* BaTa2Se2S4 (Cm), under 2 GPa: r2SCAN mean atomic volume 26.8 Å³/atom
* ordered Al0.5In0.5 (Fdd2): GAM mean atomic volume 20.4 Å³/atom
* Cu6SnO8 (Fm-3m): r2SCAN mean atomic volume 12.8 Å³/atom
* Ta2Nb7 (C2/m), under 8 GPa: PBEsol mean atomic volume 16.9 Å³/atom
* In6AlN3As4 (R3m): mBEEF mean atomic volume 17.4 Å³/atom
* trititanium aluminide (Ti3Al) (P63/mmc), under biaxial strain of -1.2% in the (10-10) plane: PBEsol mean atomic volume 15.9 Å³/atom; vs measured: unstrained Ti3Al (P63/mmc): volume = 16.72 Å³/atom (300 K, diffraction)
* Zr2TiS3Se3 (R3): PET-MAD-S 1.6+D3(BJ) (machine-learned potential) mean atomic volume 22.8 Å³/atom
* Ag3NbSeTe3 (R3m): MACE-MPA-0 (machine-learned potential) mean atomic volume 33.2 Å³/atom
* Ti6MoCu (I4/mmm): r2SCAN mean atomic volume 16.1 Å³/atom
* ordered Mg0.125Cd0.75Zn0.125S (P-42m), under 1 GPa: PBEsol mean atomic volume 23.4 Å³/atom
* TiMnAu6 (C2/m): r2SCAN mean atomic volume 17.0 Å³/atom
* C11b Cr2Al, -1% uniaxial strain parallel to [100]: r2SCAN mean atomic volume 12.3 Å³/atom
* bismuth trifluoride (BiF3) (P63/mmc), under 2.5 GPa: PBEsol mean atomic volume 12.6 Å³/atom; vs measured: BiF3 (Fm-3m) at ambient pressure: volume = 12.10 Å³/atom (295 K, diffraction)
* Mg3Pt3Zn2 (Immm), under biaxial strain of +1% in the (001) plane: SevenNet-0 (machine-learned potential) mean atomic volume 15.7 Å³/atom
* LaSiTe3 (P-31m): r2SCAN+D3(BJ) mean atomic volume 36.5 Å³/atom
* SrPdBi2O6 (R3): vdW-DF2 mean atomic volume 16.3 Å³/atom